wurtzite gallium nitride (space group P6$_3$mc), under uniaxial strain of +2.4% in the [11$\bar{2}$0] direction / SCAN / mean atomic volume: 11.5 Å^3/atom; vs measured: unstrained GaN (P63mc): volume = 11.52 Å³/atom (diffraction)
GeSbSe$_3$ (space group R3m) / LDA / mean atomic volume: 23.2 Å^3/atom
ScTiP2 (space group R-3m), at 20 GPa / HSE06 / mean atomic volume: 14.7 Å^3/atom
Nb$_3$B$_4$ (space group Immm) / HSE03 / mean atomic volume: 10.3 Å^3/atom; vs measured: volume = 10.97 Å³/atom (diffraction)
Cu$_2$HgGeS$_3$Te (space group Cm) / HSE12s / mean atomic volume: 22.3 Å^3/atom
ZrV$_2$C$_2$ (space group Immm) / r2SCAN / mean atomic volume: 12.3 Å^3/atom
InB3N4 (space group P-43m), +2% biaxial strain in the (111) plane / r2SCAN / mean atomic volume: 8.3 Å^3/atom
Ti2SnAsTe2 (space group P-4m2) / LDA / mean atomic volume: 20.1 Å^3/atom
gamma-MoNi$_3$ / EAM (force field) (remark: doubtful: it relaxed to a cell whose proportions differ from the given one's by over 8%) / mean atomic volume: 12.0 Å^3/atom; vs measured: volume = 11.90 Å³/atom (diffraction)
3R-tungsten diselenide, (0001) biaxial strain, ε = +1% / GFN1-xTB (tight binding) (remark: doubtful: it relaxed to a cell whose proportions differ from the given one's by over 8%) / mean atomic volume: 19.0 Å^3/atom; vs measured: unstrained WSe2 (P63/mmc): volume = 20.26 Å³/atom (diffraction)
TiHfTaGe6 (space group P2), at 4.5 GPa / r2SCAN / mean atomic volume: 15.9 Å^3/atom
C54 titanium digermanide (space group Fddd) / PET-OMAD-S (machine-learned potential) / mean atomic volume: 15.5 Å^3/atom; vs measured: volume = 15.97 Å³/atom (diffraction)
MgCdSe2 (space group P-4m2) / PBEsol / mean atomic volume: 27.1 Å^3/atom
Sc$_3$SiO (space group P4/mbm) / r²SCAN+rVV10 / mean atomic volume: 15.9 Å^3/atom
CdI2-type hafnium disulfide, (0001) biaxial strain, ε = +1.5% / rev-vdW-DF2 / mean atomic volume: 22.8 Å^3/atom
Ba2CdF6 (space group P-3m1) / HSE06 / mean atomic volume: 16.2 Å^3/atom
VPd$_2$Au (space group P4/mmm) / vdW-DF3-opt1 / mean atomic volume: 14.9 Å^3/atom
Ti$_2$Co$_2$Cu (space group Immm) / r²SCAN+rVV10 / mean atomic volume: 13.0 Å^3/atom
Zr$_2$SSe$_3$ (space group P$\bar{3}$m1) / LDA / mean atomic volume: 23.0 Å^3/atom
Pb2SeTe (space group R-3m), +3% biaxial strain in the (0001) plane / HSE06 / mean atomic volume: 32.8 Å^3/atom
Ge7Sn3 (space group Imm2) / PET-MAD-S 1.6 (machine-learned potential) / mean atomic volume: 26.6 Å^3/atom
NiAs-type palladium monotelluride, under uniaxial strain of -0.75% in the [0001] direction / r2SCAN / mean atomic volume: 21.7 Å^3/atom; vs measured: unstrained PdTe (P63/mmc): volume = 21.17 Å³/atom (diffraction)
Ca$_2$PdIn (space group P4/mmm) / TPSS / mean atomic volume: 24.8 Å^3/atom
HgPSeS2 (space group C2/m) / rVV10 / mean atomic volume: 24.6 Å^3/atom